gadolinium oxybromide (P-6m2, No. 187); DFT-r2SCAN; highest magnetic moment on any atom 6.82 μ_B; magnetisation μ_0M 0.00 T; energy advantage of parallel spin alignment over the best alternative arrangement -1 meV per magnetic atom
K3CoO4 (I-42m, No. 121); r²SCAN+U; highest magnetic moment on any atom 2.35 μ_B; magnetisation μ_0M 0.00 T; energy advantage of parallel spin alignment over the best alternative arrangement -2 meV per magnetic atom
ScTiCu4 (P4/mmm, No. 123); DFT-r2SCAN (remark: the magnetic order is undecided); highest magnetic moment on any atom 0.36 μ_B; magnetisation μ_0M 0.00 T; absolute spin polarisation at the Fermi level 0.0 %; energy advantage of parallel spin alignment over the best alternative arrangement -3 meV per magnetic atom
GdSBr (R-3m); r²SCAN+rVV10; highest magnetic moment on any atom 6.96 μ_B; magnetisation μ_0M 0.00 T; energy advantage of parallel spin alignment over the best alternative arrangement -1 meV per magnetic atom
Ba2AlGe (Pmmn, No. 59); r²SCAN+rVV10; highest magnetic moment on any atom 0.10 μ_B; magnetisation μ_0M 0.07 T; absolute spin polarisation at the Fermi level 8 %; energy advantage of parallel spin alignment over the best alternative arrangement 13.3 meV per magnetic atom
rutile-type rhodium dioxide; DFT-r2SCAN; highest magnetic moment on any atom 0.32 μ_B; magnetisation μ_0M 0.26 T; absolute spin polarisation at the Fermi level 20 %; energy advantage of parallel spin alignment over the best alternative arrangement 5.7 meV per magnetic atom
ScMg2 (P4/nmm, No. 129); DFT-r2SCAN (remark: the magnetic order is undecided); highest magnetic moment on any atom 0.30 μ_B; magnetisation μ_0M 0.07 T; absolute spin polarisation at the Fermi level 24 %; energy advantage of parallel spin alignment over the best alternative arrangement 1 meV per magnetic atom
FeGa2 (Fddd, No. 70); DFT-r2SCAN; highest magnetic moment on any atom 2.18 μ_B; magnetisation μ_0M 0.00 T; energy advantage of parallel spin alignment over the best alternative arrangement -213.3 meV per magnetic atom
UCoAs2 (P4/nmm, No. 129); DFT-r2SCAN (remark: the magnetic order is undecided); highest magnetic moment on any atom 2.00 μ_B; magnetisation μ_0M 0.09 T; absolute spin polarisation at the Fermi level 49 %; energy advantage of parallel spin alignment over the best alternative arrangement -82 meV per magnetic atom; vs experiment: net moment 0.45 μB/atom (roughly)
Lu3Pt (Pnma, No. 62); DFT-r2SCAN (remark: the magnetic order is undecided); highest magnetic moment on any atom 0.03 μ_B; magnetisation μ_0M 0.03 T; absolute spin polarisation at the Fermi level 8 %; energy advantage of parallel spin alignment over the best alternative arrangement 2 meV per magnetic atom
SrCa2Ni9 (R-3m); DFT-r2SCAN; highest magnetic moment on any atom 0.51 μ_B; magnetisation μ_0M 0.21 T; absolute spin polarisation at the Fermi level 56 %; energy advantage of parallel spin alignment over the best alternative arrangement 15 meV per magnetic atom
Gd2Cu3 (Cmce, No. 64); DFT-r2SCAN; highest magnetic moment on any atom 7.26 μ_B; magnetisation μ_0M 1.89 T; absolute spin polarisation at the Fermi level 11 %; energy advantage of parallel spin alignment over the best alternative arrangement 13 meV per magnetic atom
LiNbO3-type lead nickelate; r²SCAN+U; highest magnetic moment on any atom 1.67 μ_B; magnetisation μ_0M 0.00 T; energy advantage of parallel spin alignment over the best alternative arrangement -45 meV per magnetic atom
YTiSi (P4/nmm, No. 129); DFT-PBE; highest magnetic moment on any atom 0.26 μ_B; magnetisation μ_0M 0.03 T; absolute spin polarisation at the Fermi level 20 %; energy advantage of parallel spin alignment over the best alternative arrangement 4 meV per magnetic atom
GdNiSb (F-43m); DFT-r2SCAN; highest magnetic moment on any atom 7.04 μ_B; magnetisation μ_0M 0.00 T; energy advantage of parallel spin alignment over the best alternative arrangement -4 meV per magnetic atom
Cu2Al2HTe4 (P1, No. 1); DFT-r2SCAN (remark: the magnetic order is undecided); highest magnetic moment on any atom 0.15 μ_B; magnetisation μ_0M 0.00 T; absolute spin polarisation at the Fermi level 0.0 %; energy advantage of parallel spin alignment over the best alternative arrangement -2.4 meV per magnetic atom
LaMg3Ru2 (P6/mmm, No. 191); DFT-r2SCAN; highest magnetic moment on any atom 0.63 μ_B; magnetisation μ_0M 0.14 T; absolute spin polarisation at the Fermi level 10 %; energy advantage of parallel spin alignment over the best alternative arrangement 15 meV per magnetic atom
PuFeC2 (Amm2, No. 38); DFT-r2SCAN; highest magnetic moment on any atom 4.69 μ_B; magnetisation μ_0M 0.87 T; absolute spin polarisation at the Fermi level 62 %
TaAsS2 (R-3m); r²SCAN+rVV10 (remark: the magnetic order is undecided); highest magnetic moment on any atom 0.29 μ_B; magnetisation μ_0M 0.09 T; absolute spin polarisation at the Fermi level 57 %; energy advantage of parallel spin alignment over the best alternative arrangement 1 meV per magnetic atom
Gd2O2Se3 (Fmm2); DFT-r2SCAN; highest magnetic moment on any atom 6.85 μ_B; magnetisation μ_0M 0.00 T; energy advantage of parallel spin alignment over the best alternative arrangement -4 meV per magnetic atom
V2AlB5 (R-3m); DFT-r2SCAN; highest magnetic moment on any atom 0.60 μ_B; magnetisation μ_0M 0.00 T; absolute spin polarisation at the Fermi level 0.0 %; energy advantage of parallel spin alignment over the best alternative arrangement -5.7 meV per magnetic atom
Ti3V2Ga3 (P63/mcm); DFT-r2SCAN; highest magnetic moment on any atom 1.29 μ_B; magnetisation μ_0M 0.00 T; absolute spin polarisation at the Fermi level 0.0 %; energy advantage of parallel spin alignment over the best alternative arrangement -50 meV per magnetic atom
PbEuTe2 (P4/mmm); r²SCAN+rVV10; highest magnetic moment on any atom 6.89 μ_B; magnetisation μ_0M 0.00 T; energy advantage of parallel spin alignment over the best alternative arrangement -5 meV per magnetic atom
La2Ni2As (Cmcm); r²SCAN+rVV10; highest magnetic moment on any atom 0.14 μ_B; magnetisation μ_0M 0.06 T; absolute spin polarisation at the Fermi level 4 %; energy advantage of parallel spin alignment over the best alternative arrangement 13 meV per magnetic atom
V3B5As (P-3m1, No. 164); DFT-r2SCAN (remark: the magnetic order is undecided); highest magnetic moment on any atom 0.28 μ_B; magnetisation μ_0M 0.04 T; absolute spin polarisation at the Fermi level 10 %; energy advantage of parallel spin alignment over the best alternative arrangement 0.5 meV per magnetic atom
CrIBr2 (C2/m); r²SCAN+rVV10 (remark: the magnetic order is undecided); highest magnetic moment on any atom 2.88 μ_B; magnetisation μ_0M 0.30 T; energy advantage of parallel spin alignment over the best alternative arrangement 0.0 meV per magnetic atom
ThUSb2 (P4/mmm, No. 123); DFT-r2SCAN; highest magnetic moment on any atom 2.73 μ_B; magnetisation μ_0M 0.00 T; absolute spin polarisation at the Fermi level 0.0 %; energy advantage of parallel spin alignment over the best alternative arrangement -5 meV per magnetic atom; vs experiment: U0.5Th0.5Sb (alloy, Fm-3m): ordered moment 1 μB (for U, ferromagnetic state; magnetization gives higher value, neutron diffraction)
CaGdPd (P-62m); DFT-PBE; highest magnetic moment on any atom 7.11 μ_B; magnetisation μ_0M 1.10 T; absolute spin polarisation at the Fermi level 15 %; energy advantage of parallel spin alignment over the best alternative arrangement 3 meV per magnetic atom
Mn2Cu3Si (P63/mmc, No. 194); DFT-r2SCAN; highest magnetic moment on any atom 4.00 μ_B; magnetisation μ_0M 0.00 T; absolute spin polarisation at the Fermi level 0.0 %; energy advantage of parallel spin alignment over the best alternative arrangement -117 meV per magnetic atom
Ba16Mn16O41 (C2/m, No. 12); r²SCAN+U (remark: the magnetic order is undecided); highest magnetic moment on any atom 3.34 μ_B; magnetisation μ_0M 0.71 T; absolute spin polarisation at the Fermi level 100 %
Ca3Ni8Rh (R-3m, No. 166); DFT-r2SCAN; highest magnetic moment on any atom 0.59 μ_B; magnetisation μ_0M 0.25 T; absolute spin polarisation at the Fermi level 62 %; energy advantage of parallel spin alignment over the best alternative arrangement 20 meV per magnetic atom
AcRh3B (Pm-3m, No. 221); r²SCAN+rVV10 (remark: the magnetic order is undecided); highest magnetic moment on any atom 0.21 μ_B; magnetisation μ_0M 0.08 T; absolute spin polarisation at the Fermi level 45 %; energy advantage of parallel spin alignment over the best alternative arrangement 3 meV per magnetic atom